Computed values

BaGd2NiO5 (space group Immm)
functional: r²SCAN
calculated density: 7.75 g/cm3
energy relative to competing phases: -1 meV/atom
cohesive energy of the solid: 6.20 eV atom⁻¹

CsK₂ScV₂O₈ (space group P3̄m1)
functional: r²SCAN
cell volume per atom: 16.1 Å³/atom

Ca2HgSe3 (space group Cc)
functional: r²SCAN
ion-clamped dielectric constant (r²SCAN): 4.92

CuNiPdO₄ (space group Imma)
functional: r²SCAN
net spin moment: 0.14 Bohr magnetons per atom

Y₄N₃S (space group R3̄m)
functional: r²SCAN
cell volume per atom: 16.2 Å³/atom

TiCu₃Al (space group P2₁/m)
functional: r²SCAN
calculated electronic band gap: 0.00 eV

ordered Mg₀.₈Cd₀.₂Se (space group P3m1)
functional: r2SCAN+rVV10
cell volume per atom: 26.5 Å³/atom

Bi₂Ti₄O₁₁ (bismuth tetratitanate) (space group C2/m), point defect Ru_Ti
functional: r2SCAN, against HSE06's band edges
donor ionization energy ΔED from the conduction band edge: 1.55 eV
EA − EV: 2.42 eV
trap depth of the deepest defect level, relative to the nearest band edge: 1.55 eV

eitelite Na₂Mg(CO₃)₂
functional: r2SCAN+rVV10
bulk modulus B0: 81 GPa
measured: bulk modulus = 68.6 GPa (single crystal, synchrotron single-crystal XRD in a diamond-anvil cell)

Chevrel-type CdMo₆Se₈, (112̄0) slab
functional: r²SCAN
surface energy: 0.40 J/m^2

Hf₂Ge (space group I4/mcm)
functional: r2SCAN+rVV10
net spin moment: 0.00 Bohr magnetons per atom

TmTi₂Pd₉ (space group P4/mmm), (100) slab
functional: r²SCAN
surface energy: 2.00 J/m^2

Hf₂CoGe₂ (space group C2/m), (001) slab
functional: the study of adsorption in HSE06+D4 (starting from r2SCAN's structures)
energy change on oxygen adsorption using the HSE06 hybrid functional with Grimme's D4 dispersion: -1.495 eV

CuAlSnS4 (space group Imma)
functional: r²SCAN
enthalpy of formation: -0.77 eV atom⁻¹

LaNb₂Ge₂ (space group I4/mmm)
functional: r²SCAN
calculated density: 7.47 g/cm3
energy relative to competing phases: 23 meV/atom
cohesive energy of the solid: 5.59 eV atom⁻¹
D(EF): 0.32 per eV per atom

TiMoC₂ (space group R3̄m)
functional: r2SCAN+rVV10
enthalpy of formation: -0.55 eV atom⁻¹